First-principles data

Cu2GeS3 (Imm2), (100)-oriented surface, 9.4-Å-thick slab / r²SCAN+SOC / theoretical band gap Eg: 0.4 eV [measured: bulk Cu2GeS3 (Cc): band gap 1.59 eV (exciton photoluminescence)]
Ti3VC2N2 (Cm) / DFT (r2SCAN) / lattice parameter a: 9.978 Å / b-axis lattice constant: 2.993 Å / c-axis length: 5.182 Å / mass density: 5.371 g/cc / mean nearest-neighbor separation: 2.089 Å / lattice parameter β (conventional cell): 99.87 degrees
Ti4NbGa3 (I4/mcm), (101)-oriented surface, 6.7-Å-thick slab / DFT (r2SCAN) (remark: doubtful) / workfunction: 3.9 eV
CaFePN (P4/nmm) / DFT-PBEsol / average volume per atom: 13 A^3/atom
Sr4Au2N (I4/mmm) / DFT-PBEsol / lattice parameter a: 5.051 Å / c-axis length: 15.66 Å / mass density: 6.303 g/cc / mean nearest-neighbor separation: 2.723 Å / shortest interatomic distance: 2.526 Å
RhAsP (P21/c) / DFT (LDA) / hole effective mass mh* harmonically averaged over directions: 0.233 m_0
PtSnMoS6 (P312) / rVV10 / enthalpy of formation: -0.5 eV per atom
MnNiGe (Pnma), (001)-oriented surface, 14.0-Å-thick slab / hybrid DFT (HSE06) (remark: doubtful: it includes the strain energy of another functional's geometry) / γ_surf: 1.5 J/m^2